Computed values

- Pt2B (platinum boride) (Pnnm), at p = 4 GPa: PBEsol average volume per atom 12.7 Å³/atom
- Tl3CdBi intermetallic (P21/m): PBEsol Hill-averaged shear modulus GH 8.55 GPa, Young's modulus E in the Hill approximation 23.88 GPa, Poisson's ratio (Voigt–Reuss–Hill average) 0.396, longitudinal sound velocity vl (polycrystalline) 2.116 km s⁻¹, transverse sound velocity vt of the polycrystalline aggregate 0.877 km s⁻¹, Debye temperature from elastic constants 97.38 K
- C30H12O4 (P-1): SCC-DFTB+LJ (tight binding) calculated energy gap 1.70 eV; vs lab value: C30H12O4 (P-1): optical gap = 2.2 eV (film, UV-vis absorption onset)
- Nb4W2CoNi intermetallic (R-3m), biaxially strained by -1% in the (0001) plane: r2SCAN average volume per atom 15.7 Å³/atom
- Cs2Au2HfSe4 (C222), on the lattice of Cs2Ag2HfSe4: PBEsol effective mass of electrons 0.23 m0
- BaLa2Nb2O9 (barium lanthanum niobium oxide) (I4/mmm), ε_[100] = +0.5%, uniaxial: r2SCAN (remark: doubtful) orientationally averaged effective hole mass (harmonic average) 1.814 m0
- AlSeCl (Pmmn), at p = 0.5 GPa: DD-r2SCANH calculated energy gap 2.72 eV
- Pt3Pd2Cu intermetallic (P-3m1): LDA density of electronic states g(E) within roughly 0.2 eV on either side of the Fermi level 1.469 states/eV per atom